DFT results

formula & symmetry & system & theory & result & expt. \\
\hline
Nb4CN3 & Pmm2, orthorhombic & pressure: 3 GPa & PBEsol & density of electronic states g(E) within roughly 0.2 eV on either side of the Fermi level 0.386 states/eV per atom & - \\
ordered PtS1.5Se0.5 & P3m1, trigonal & constrained to the Zr2S3Se lattice & vdW-DF-cx & calculated direct band gap 0.955 eV & - \\
ordered CoGe0.25Si0.75 & R3, rhombohedral & +3% biaxial (10-10) strain at constant perpendicular cell length & GFN1-xTB (tight binding) & E_strained − E_unstrained 24.52 meV per atom; average in-plane stress (tensile positive) 10.32 GPa & - \\
ordered Cd0.5Zn0.5S & P-3m1, trigonal & - & HSE06 & calculated band-gap energy 2.47 eV & - \\
K4ZnP2 & R-3m, rhombohedral & +1% (0001) biaxial strain & CHGNet 0.3.0 (machine-learned potential) & E_strained − E_unstrained 0.565 meV per atom; average in-plane stress (tensile positive) 0.267 GPa & - \\
ordered Zr0.5Ti0.5WSi2 & Pmm2, orthorhombic & pressure: 8 GPa & r2SCAN & density of electronic states g(E) within roughly 0.2 eV on either side of the Fermi level 0.353 states/eV per atom & - \\
GaAl6As7 & R3m & - & PBE & average volume per atom 23.6 Å3/atom & - \\
CaCdAsI & P-6m2 & - & PBE & softest optical mode frequency at q = 0 (negative if unstable) -59.00 cm⁻¹ & - \\
cubic Li3Bi & - & - & HSE06+D3(BJ) & calculated band-gap energy 0.81 eV & band gap 0.7 eV (thermal gap) \\
Sc4InAlN6 & C2/m & - & PBE & bulk modulus 196 GPa & - \\
ordered PtGe0.25Si0.75 & Cmc21, orthorhombic & -1% (001) biaxial strain & PBEsol & calculated band-gap energy 0.00 eV & - \\
TaNbO5 & I4mm & at 2 GPa & PBE & a-axis lattice constant 5.267 angstrom; unit-cell parameter c 9.545 angstrom; mass density 4.437 g cm⁻³; mean nearest-neighbour distance 1.907 angstrom; shortest O nearest-neighbour distance 1.884 angstrom; longest O–X distance (X = first-shell neighbor) 1.934 angstrom & - \\
GeC2O6 & C2, monoclinic & - & vdW-DF-cx & m_e* 0.77 m_0 & - \\
Hf3ZrS5Se3 & Cm & +1% biaxial strain in the (100) plane & PBE+D3(BJ) & hole eff. mass (directional harmonic avg.) 0.375 m_0; E_strained − E_unstrained 2.197 meV per atom; average in-plane stress (tensile positive) 1.498 GPa & - \\
AlN & F-43m & - & r2SCAN & average volume per atom 10.4 Å3/atom & AlN (P63mc): volume 10.43 Å³/atom (diffraction) \\
LaGdO2S & P3m1, trigonal & ε_[11-20] = +3%, uniaxial & PBE & a-axis lattice constant 3.972 angstrom; unit-cell parameter c 6.762 angstrom; mass density 6.351 g cm⁻³; mean nearest-neighbour distance 2.450 angstrom; shortest La nearest-neighbour distance 2.393 angstrom; longest La–X distance (X = first-shell neighbor) 2.418 angstrom & - \\
Hf2WTiO8 & C2/m, monoclinic & +1.6% (010) biaxial strain & PBE & E_strained − E_unstrained 5.839 meV per atom; average in-plane stress (tensile positive) 5.292 GPa & - \\
ScNbO4 & P21, monoclinic & - & MACE-MPA-0 (machine-learned potential) & bulk modulus 192 GPa & - \\
Zr4CN3 & Cmmm, orthorhombic & ε_[001] = +2%, uniaxial & LDA & density of electronic states g(E) within roughly 0.2 eV on either side of the Fermi level 0.277 states/eV per atom; E_strained − E_unstrained 5.699 meV per atom; uniaxial stress (tension positive) 7.889 GPa & - \\
Ir5Rh5Ni2B3 & Pmma, orthorhombic & - & PBE & maximum local spin moment 0.000 μB & - \\
AlB3N4 & Pmm2, orthorhombic & pressure: 4 GPa & GFN1-xTB (tight binding) & calculated band-gap energy 0.37 eV & - \\
PdAu3Cu & P3m1, trigonal & - & PBE & density of electronic states g(E) within roughly 0.2 eV on either side of the Fermi level 0.350 states/eV per atom & - \\
NaCl-type ScP & - & pressure: 12 GPa & MACE-MPA-0 (machine-learned potential) & average volume per atom 17.0 Å3/atom & ScP (Fm-3m) at ambient pressure: volume 18.74 Å³/atom (diffraction) \\
HfSe2 & - & 2D sheet, +0.5% in-plane biaxial strain & r2SCAN+SOC & ionisation energy 6.61 eV & - \\